{"compound": "In3GaTe2Se2", "system": "ultrathin sheet", "method": "PBEsol", "remark": "doubtful", "ionization potential [eV]": 5.63}
{"compound": "SnGe5SSe5", "space_group": "Pm", "method": "r²SCAN", "remark": "doubtful", "lattice constant c [Å]": 10.74}
{"compound": "KSmS2", "space_group": "R-3m", "method": "r²SCAN", "magnetic moment [μB/atom]": 1.25}
{"compound": "Heusler Co2FeSi", "system": "Al atom occupying a Co lattice site, 1 in 16", "method": "SevenNet-0 (machine-learned potential)", "substitution energy [eV]": 0.78}
{"compound": "Mn2SiGe", "space_group": "P21", "lab value": "MnSi0.5Ge0.5 (alloy, B20 cubic chiral, P213): saturation moment per atom = 0.5 μB (high-field magnetization)", "method": "r²SCAN", "magnetic moment [μB/atom]": 1.06}
{"compound": "Ni3In2Se2", "space_group": "R-3m", "system": "Fe atom occupying a Ni lattice site, 1 in 12", "method": "r2SCAN+rVV10", "density of states within about 0.4 eV of the Fermi level [states/eV per atom]": 0.425, "spin polarisation near the Fermi level [%]": -11.17, "net spin moment of the cell [μB]": 4.767, "largest spin moment on one atom [μB]": 2.718}
{"compound": "HfPd5Zn", "space_group": "P4/mmm", "system": "neutral Hf vacancy, 28-atom cell", "method": "rVV10+SOC", "density of states within about 0.4 eV of the Fermi level [states/eV per atom]": 0.756}
{"compound": "Ba6Os2N6O", "space_group": "R-3", "method": "r2SCAN+D3(BJ)", "magnetic moment [μB/atom]": 0.13}
{"compound": "Sn3GeSi2", "space_group": "I-4m2", "method": "LDA", "theoretical band gap [eV]": 0.16}
{"compound": "SrCrF5", "space_group": "C2/c", "system": "Cl substituting for F (site 3 of 3), 1 in 20", "method": "SCAN+rVV10", "theoretical widest gap near the Fermi level [eV]": 2.516, "theoretical gap between filled and empty levels [eV]": 2.516}
{"compound": "Pd3In", "space_group": "P63/mmc", "system": "(10-10) surface, 9.8 Å film", "method": "r²SCAN", "mean distance to the nearest neighbour [Å]": 2.772, "distance between the film's outermost nuclei [Å]": 8.034, "shortest distance between two atoms [Å]": 2.747}
{"compound": "NaAlI4", "space_group": "I-4", "method": "PET-OMAD-S (machine-learned potential)", "remark": "doubtful: it relaxed to a cell whose proportions differ from the given one's by over 8%", "shear modulus (Hill average) [GPa]": 3.58, "Young's modulus (Hill average) [GPa]": 8.23, "elastic constant C11 [GPa]": 12.02, "elastic constant C12 [GPa]": -2.14, "elastic constant C13 [GPa]": 2.45, "elastic constant C33 [GPa]": 5.80}
{"compound": "Hf3V2S10", "space_group": "C2/m", "system": "ultrathin sheet, 1 layer", "method": "HSE06+D3(BJ)", "largest spin moment on one atom [μB]": 1.090}
{"compound": "Cr2AgS4", "space_group": "C2/m", "system": "(0 0 1) surface, 10.5 Å film", "method": "HSE06", "ionization potential [eV]": 5.38}
{"compound": "Ti3In3Al2", "system": "(10-10) thin film, about 13 Å thick (on the ordered crystal's own axes)", "method": "r²SCAN", "work function [eV]": 3.94}
{"compound": "BaMoF6", "space_group": "R-3m", "system": "(11-20) surface, 11.2 Å film", "method": "HISS", "electron affinity [eV]": 4.78}